Formula, Space group, Case, Method, Theoretical band gap [eV], observed
cubic perovskite strontium metasilicate, -, -, HSE06, 4.73, -
zinc blende gallium arsenide, "F4̄3m, cubic", -, r2SCAN+rVV10, 1.03, "band gap = 1.42 eV (cubic, direct)"
Na3YSc2O6, C2/m, -, GW (G0W0 from r2SCAN), 6.99, -
monoclinic Pb(OH)Cl (lead hydroxychloride), "C2/m, monoclinic", -, HSE06, 3.79, -
HfNCl, R-3m, -, HSE06, 3.20, "band gap = 3.5 eV (β, indirect, approximate)"
tetragonal KLaF₄ (potassium lanthanum fluoride), "I4₁/amd, tetragonal", -, r2SCAN, 7.26, -
monoclinic HgIn₂S₄ (mercury indium sulfide), "P2₁/m, monoclinic", -, HSE06, 1.49, "HgIn2S4 (spinel, Fd-3m): band gap = 2.0 eV"
tetragonal SrHI (strontium hydride iodide), "P4/nmm, tetragonal", -, HSE06, 4.03, -
trigonal ordered Mg₀.₅Zn₀.₅O, "P3₁21, trigonal", -, DD-r2SCANH with spin-orbit coupling, 5.16, "Mg0.5Zn0.5O (alloy): band gap = 4.5 eV (film, metastable solid solution)"
trigonal Hf₂CO₂, "P3̄m1, trigonal", -, GW (G0W0 from r2SCAN), 1.65, -
rhombohedral Au₂InGa₂Sn, "R3m, rhombohedral", -, r2SCAN+rVV10, 0.00, -
Al2CO, Pmc21, -, HSE06+D3, 3.72, -
orthorhombic Hf₃Si₇, "Cmcm, orthorhombic", -, r2SCAN, 0.00, -
tetragonal NbRuBi, "I4/mmm, tetragonal", -, r2SCAN+rVV10, 0.00, -
alpha-sodium amide, -, -, HSE06, 3.32, -
InAlS3, Pnnm, -, HSE06, 2.92, -
monoclinic Rb₂CaHf₁₁N₁₆, "C2/m, monoclinic", -, HSE06, 2.60, -
La3ThON3, Pm-3m, -, r2SCAN, 0.00, -
pyrite iron disulfide, -, -, HSE06, 2.18, -
tetragonal Ba₂Ru₂HgAs₂, "P4/mmm, tetragonal", -, r2SCAN+rVV10, 0.00, -
rhombohedral BaPb₄Cl₁₀, "R3̄m, rhombohedral", -, G0W0 with spin-orbit coupling, 4.66, -
hexagonal Zr₃Mo₂Ga₄, "P6₃/mcm, hexagonal", -, r2SCAN, 0.00, -
monoclinic Zr₃Sn₈O₂₂, "P2₁, monoclinic", -, HSE06, 4.17, -
trigonal LuSnSbO₆, "P312, trigonal", -, HSE06, 4.74, -
rhombohedral KYO₂, "R3̄m, rhombohedral", -, HSE06, 5.62, -
monoclinic NiPdO₄, "P2/m, monoclinic", -, HSE06, 2.31, -
trigonal Ca₂PbI₆, "P3̄1m, trigonal", -, DD-RSH-CAM with spin-orbit coupling, 3.91, -
orthorhombic Sb₂O₃ (antimony trioxide), "Pccn, orthorhombic", -, HSE06, 3.19, "band gap = 3.32 eV (powder, UV-Vis diffuse reflectance)"
orthorhombic Ra₂Sc₂O₅, "Pbam, orthorhombic", -, r2SCAN, 2.97, -
hexagonal Ti₆Sn₅, -, -, r2SCAN+rVV10, 0.00, "band gap = 0 eV (a metal, no gap)"
orthorhombic BiCoO₃ (bismuth cobaltite), "Pnma, orthorhombic", non-spin-polarized, r2SCAN+U, 0.72, "BiCoO3 (tetragonal perovskite, P4mm): band gap = 1.7 eV (powder, soft X-ray emission and absorption)"
tetragonal BaIrBe, "P4/nmm, tetragonal", -, r2SCAN+rVV10, 0.00, -